Calculated properties

Q: What does PBE give for orthorhombic PtCoTaAs3 in Pmc2_1?
A: The unit-cell edge length a is 3.589 angstrom, the lattice parameter b is 9.303 angstrom and the lattice parameter c is 5.730 angstrom.

Q: What does PBE+U give for orthorhombic EuCu4Ga8 in Fmmm?
A: The unit-cell edge length a is 5.254 angstrom, the lattice parameter b is 12.68 angstrom and the lattice parameter c is 12.79 angstrom.

Task: estimate the PBE+D3(BJ) result for monoclinic TaMoS4 in C2/m (+3% uniaxial strain along [010]).
Answer: unit-cell edge length a 24.41 angstrom, lattice parameter b 3.329 angstrom, lattice parameter c 5.561 angstrom, calculated density 6.112 g/cc, mean nearest-neighbour distance 2.423 angstrom and min. S–1NN distance 2.407 angstrom

Task: estimate the PBE+U result for tetragonal CaFe2B2O6 in I4/mcm.
Answer: unit-cell edge length a 9.243 angstrom and lattice parameter c 6.450 angstrom

Q: What does PBE give for monoclinic scandium aluminate (ScAlO3) in C2/m?
A: The unit-cell edge length a is 11.04 angstrom, the lattice parameter b is 3.023 angstrom, the lattice parameter c is 6.636 angstrom, the calculated density is 3.733 g/cc, the mean nearest-neighbour distance is 1.928 angstrom and the conventional unit cell angle β is 105.4 deg.
Measurements on ScAlO3 (perovskite, Pnma) find a density of 4.28 g/cm³.

Task: estimate the PBEsol result for Cu2InGaO4 in P-3m1 (+1.2% biaxial strain in the (0001) plane).
Answer: unit-cell edge length a 3.175 angstrom, lattice parameter c 11.47 angstrom, calculated density 6.229 g/cc, mean nearest-neighbour distance 1.901 angstrom, min. In–1NN distance 2.154 angstrom and first-shell In bond distance (max.) 2.154 angstrom

Q: What does PBE+U give for NaNi4F13 in I-4?
A: The unit-cell edge length a is 9.200 angstrom and the lattice parameter c is 4.823 angstrom.

Q: What does rev-vdW-DF2 give for TaSnPtS6 in P3m1 (-2% uniaxial strain along [1-100])?
A: The unit-cell edge length a is 3.489 angstrom, the lattice parameter c is 17.06 angstrom, the calculated density is 6.266 g/cc, the mean nearest-neighbour distance is 2.472 angstrom, the min. Pt–1NN distance is 2.381 angstrom and the first-shell Pt bond distance (max.) is 2.393 angstrom.

Task: estimate the PBE result for monoclinic RuCo in P2/m.
Answer: unit-cell edge length a 4.438 angstrom, lattice parameter b 2.609 angstrom, lattice parameter c 6.364 angstrom, calculated density 10.82 g/cc, mean nearest-neighbour distance 2.542 angstrom and conventional unit cell angle β 90.29 deg

Q: What does PBE+U give for orthorhombic NaNiTi2O6 in C222?
A: The unit-cell edge length a is 6.011 angstrom, the lattice parameter b is 9.863 angstrom and the lattice parameter c is 6.044 angstrom.

Q: What does PBE give for tetragonal CsSn2Cl5 in I4/mcm?
A: The unit-cell edge length a is 8.228 angstrom, the lattice parameter c is 15.56 angstrom, the calculated density is 3.451 g/cc, the mean nearest-neighbour distance is 2.788 angstrom, the min. Cs–1NN distance is 3.676 angstrom and the first-shell Cs bond distance (max.) is 3.891 angstrom.
Measurements on it find a = 8.153, c = 14.882 Å (diffraction structure refinement).

Q: What does PBEsol give for orthorhombic ordered IrGe0.5Si0.5 in Pmn2_1 (-3% uniaxial strain along [100])?
A: The unit-cell edge length a is 3.260 angstrom, the lattice parameter b is 5.626 angstrom, the lattice parameter c is 6.361 angstrom, the calculated density is 13.81 g/cc, the mean nearest-neighbour distance is 2.451 angstrom and the min. Ge–1NN distance is 2.475 angstrom.

Task: estimate the r²SCAN result for rhombohedral LaBiFe2O6 in R3 (+0.8% biaxial strain in the (0001) plane).
Answer: unit-cell edge length a 5.650 angstrom, lattice parameter c 13.61 angstrom, calculated density 7.359 g/cc, mean nearest-neighbour distance 2.058 angstrom, min. Bi–1NN distance 2.327 angstrom and first-shell Bi bond distance (max.) 2.442 angstrom

Q: What does PBEsol give for rhombohedral Cd2PCl in R3m (+2.4% biaxial strain in the (0001) plane)?
A: The unit-cell edge length a is 4.392 angstrom, the lattice parameter c is 20.12 angstrom, the calculated density is 4.316 g/cc, the mean nearest-neighbour distance is 2.546 angstrom, the min. Cl–1NN distance is 2.769 angstrom and the first-shell Cl bond distance (max.) is 2.993 angstrom.

Q: What does PBE+U give for orthorhombic Na5VF9 in Pmc2_1?
A: The unit-cell edge length a is 7.005 angstrom, the lattice parameter b is 10.22 angstrom and the lattice parameter c is 5.778 angstrom.

Q: What does PBE give for GeSi3O8 in C2/m (+1% biaxial strain in the (100) plane)?
A: The unit-cell edge length a is 8.498 angstrom, the lattice parameter b is 5.554 angstrom, the lattice parameter c is 4.342 angstrom, the calculated density is 4.616 g/cc, the mean nearest-neighbour distance is 1.798 angstrom and the min. O–1NN distance is 1.781 angstrom.

Q: What does PBEsol give for trigonal InGaAl4N6 in P3m1 (at 5 GPa)?
A: The unit-cell edge length a is 3.158 angstrom, the lattice parameter c is 15.44 angstrom, the calculated density is 4.689 g/cc, the mean nearest-neighbour distance is 1.899 angstrom, the min. N–1NN distance is 1.858 angstrom and the first-shell N bond distance (max.) is 2.049 angstrom.

Task: estimate the PBEsol result for tetragonal Co2ZrSi2 in I4/mmm (-1.5% biaxial strain in the (001) plane).
Answer: unit-cell edge length a 3.647 angstrom, lattice parameter c 9.691 angstrom, calculated density 6.832 g/cc, mean nearest-neighbour distance 2.335 angstrom, min. Co–1NN distance 2.210 angstrom and first-shell Co bond distance (max.) 2.210 angstrom

Task: estimate the r²SCAN result for V5B2Si T2 phase (-2% biaxial strain in the (001) plane).
Answer: unit-cell edge length a 5.643 angstrom, lattice parameter c 10.83 angstrom, calculated density 5.863 g/cc, mean nearest-neighbour distance 2.151 angstrom, min. V–1NN distance 2.208 angstrom and first-shell V bond distance (max.) 2.708 angstrom
In the lab, unstrained V5B2Si (T2, I4/mcm) shows a = 5.81, c = 10.79 Å (X-ray powder diffraction).

Task: estimate the PBEsol result for tetragonal YNi2Si2 in I4/mmm (at 6 GPa).
Answer: unit-cell edge length a 3.873 angstrom, lattice parameter c 9.348 angstrom, calculated density 6.215 g/cc, mean nearest-neighbour distance 2.401 angstrom, min. Si–1NN distance 2.255 angstrom and first-shell Si bond distance (max.) 2.364 angstrom
Experiment gives YNi2Si2 (I4/mmm) at ambient pressure a = 3.963, c = 9.544 Å (powder X-ray diffraction).

Q: What does PBEsol give for trigonal NiAu2In3 in P3m1?
A: The unit-cell edge length a is 3.518 angstrom, the lattice parameter c is 11.32 angstrom, the calculated density is 10.91 g/cc and the mean nearest-neighbour distance is 2.680 angstrom.

Task: estimate the PBEsol result for monoclinic Sc2TaNbO8 in P2 (-1.2% uniaxial strain along [100]).
Answer: unit-cell edge length a 4.750 angstrom, lattice parameter b 5.706 angstrom, lattice parameter c 5.111 angstrom, calculated density 5.895 g/cc, mean nearest-neighbour distance 1.947 angstrom and min. Ta–1NN distance 1.899 angstrom

Q: What does PBEsol give for rhombohedral Cs6OCl4 in R-3c?
A: The unit-cell edge length a is 13.13 angstrom, the lattice parameter c is 16.52 angstrom, the calculated density is 3.861 g/cc, the mean nearest-neighbour distance is 3.052 angstrom, the min. O–1NN distance is 2.815 angstrom and the first-shell O bond distance (max.) is 2.815 angstrom.
Experimentally, Cs6OCl4 (R-3c) has a = 13.247, c = 16.58 Å (diffraction).

Task: estimate the PBE result for orthorhombic strontium stannate (SrSnO3) in Imma (+0.8% uniaxial strain along [100]).
Answer: unit-cell edge length a 5.839 angstrom, lattice parameter b 8.147 angstrom, lattice parameter c 5.826 angstrom, calculated density 6.096 g/cc, mean nearest-neighbour distance 2.175 angstrom and min. O–1NN distance 2.089 angstrom
As measured, unstrained SrSnO3 (orthorhombic, Pnma) has a density of 6.56 g/cm³ (powder, X-ray density).

Task: estimate the r²SCAN result for rhombohedral ordered Hf0.5Ti0.5C in R-3m (-1.5% biaxial strain in the (0001) plane).
Answer: unit-cell edge length a 3.134 angstrom, lattice parameter c 15.64 angstrom, calculated density 9.379 g/cc, mean nearest-neighbour distance 2.212 angstrom, min. Hf–1NN distance 2.266 angstrom and first-shell Hf bond distance (max.) 2.266 angstrom

Q: What does PBE give for tetragonal Li6GeWS8 in P-42m?
A: The unit-cell edge length a is 6.073 angstrom, the lattice parameter c is 11.95 angstrom, the calculated density is 2.090 g/cc and the mean nearest-neighbour distance is 2.314 angstrom.

Task: estimate the r²SCAN result for Cd3ZnTe4 in Cm (-1.5% biaxial strain in the (001) plane).
Answer: unit-cell edge length a 16.64 angstrom, lattice parameter b 4.480 angstrom, lattice parameter c 7.941 angstrom, calculated density 5.734 g/cc, mean nearest-neighbour distance 2.735 angstrom and min. Cd–1NN distance 2.796 angstrom

Task: estimate the PBE result for Pb2TiSiO6 in P4/mmm (at 5 GPa).
Answer: unit-cell edge length a 5.354 angstrom, lattice parameter c 3.904 angstrom, calculated density 8.700 g/cc, mean nearest-neighbour distance 2.020 angstrom, min. Pb–1NN distance 2.677 angstrom and first-shell Pb bond distance (max.) 2.721 angstrom

Task: estimate the PBE result for orthorhombic V2CuGe4 in Cmcm.
Answer: unit-cell edge length a 3.607 angstrom, lattice parameter b 31.39 angstrom and lattice parameter c 3.658 angstrom

Q: What does PBE give for Ge2Si in I-4m2?
A: The unit-cell edge length a is 4.003 angstrom, the lattice parameter c is 16.98 angstrom, the calculated density is 4.231 g/cc and the mean nearest-neighbour distance is 2.444 angstrom.

Q: What does PBEsol give for tetragonal indium bismuthide (InBi) in P4/nmm?
A: The unit-cell edge length a is 4.884 angstrom, the lattice parameter c is 4.910 angstrom, the calculated density is 9.179 g/cc and the mean nearest-neighbour distance is 3.113 angstrom.
Measurements on it find a = 5.015, c = 4.781 Å.

Task: estimate the PBE result for orthorhombic HfZr2VN4 in Pmm2.
Answer: unit-cell edge length a 3.180 angstrom, lattice parameter b 4.515 angstrom, lattice parameter c 6.330 angstrom, calculated density 8.549 g/cc, mean nearest-neighbour distance 2.210 angstrom and min. Hf–1NN distance 2.182 angstrom